DFT results

formula & space group & case & experimental value & method & remark & result \\
\hline
VMoSi$_{4}$ & C2/m, monoclinic & - & - & LDA & doubtful: it includes the strain energy of another functional's geometry & formation enthalpy -0.53 eV/atom \\
Y$_{2}$MoAl$_{3}$ & R$\bar{3}$m, rhombohedral & cell parameters taken from Sc$_{2}$MoAl$_{3}$ & - & r2SCAN & - & c-axis resistivity scaling figure of merit (ρ$_{0λ}$) 14.68 10⁻¹⁶ Ω m² \\
ScBrI$_{2}$ & C2/m, monoclinic & - & - & MACE-MPA-0+D3(BJ) (machine-learned potential) & - & lowest optical-branch frequency at the BZ center (negative for an imaginary mode) 31.42 1/cm \\
ScAu$_{4}$ & C2/m, monoclinic & - & - & HSEsol & - & volume 17.2 Å³ per atom \\
ZrRhNiCu & Pmmm, orthorhombic & - & - & LDA & - & formation enthalpy -0.52 eV/atom \\
Sr3TaN3 & Cmcm & on the lattice of Ca3TaN3 & - & r2SCAN & - & ε$_{s}$ 13.3 \\
8H-ZnS & - & biaxially strained by -3.6% in the (10$\bar{1}$0) plane & unstrained ZnS (8-layer polytype, P63mc): volume = 19.71 Å³/atom (diffraction) & r2SCAN & - & volume 18.8 Å³ per atom \\
Sr$_{2}$CaMgO$_{4}$ & Cmmm, orthorhombic & - & - & LDA & - & calculated band gap E$_{g}$ 2.98 eV \\
MgCd2PbSSe3 & Pm & on the lattice of MgCd2HgSSe3 & - & PBEsol & without LO-TO splitting & maximum zone-center phonon frequency (no LO-TO splitting) 361 1/cm \\
SrPt$_{2}$Cu$_{3}$ & P6/mmm, hexagonal & - & - & SevenNet-l3i5 (machine-learned potential) & - & Voigt–Reuss–Hill shear modulus 41.56 GPa; Hill Young's modulus E$_{H}$ 110.8 GPa; elastic modulus C$_{11}$ 140.8 GPa; elastic modulus C$_{12}$ 81.44 GPa; elastic modulus C$_{13}$ 89.26 GPa; elastic modulus C$_{33}$ 217.1 GPa \\
ScIn2AlN4 & P2/m & - & - & r2SCAN & - & formation enthalpy -0.77 eV/atom \\
MgMoO$_{4}$ & I4$_{1}$/a, tetragonal & - & MgMoO4 (C2/m): volume = 13.23 Å³/atom (293 K, diffraction) & PET-MAD-S 1.6 (machine-learned potential) & - & volume 10.9 Å³ per atom \\
BiScS$_{3}$ & P2$_{1}$/m, monoclinic & cell parameters taken from BiInS$_{3}$ & - & r2SCAN0 & - & calculated E$_{g}$ (direct) 3.114 eV \\
MgB$_{2}$C$_{2}$ & Pnnm, orthorhombic & - & - & HSE06 & - & unit-cell edge length a 4.607 Å; b 7.223 Å; unit cell dimension c 2.759 Å; density ρ 2.530 g/cm³; mean nearest-neighbour distance 1.717 Å \\
V$_{2}$SiMoC$_{4}$ & P3m1, trigonal & biaxially strained by -1% in the (0001) plane & - & HSE06 & - & D(E) averaged from about 0.2 eV below to about 0.2 eV above E$_{F}$ 0.304 states/eV per atom; strain energy per atom 2.477 meV per atom; mean in-plane normal stress in the tension-positive convention -3.285 GPa \\
Ag$_{2}$ZnSiS$_{2}$Te$_{2}$ & Fmm2, orthorhombic & - & - & PET-OMAD-S (machine-learned potential) & without LO-TO splitting & maximum zone-center phonon frequency (no LO-TO splitting) 426 1/cm \\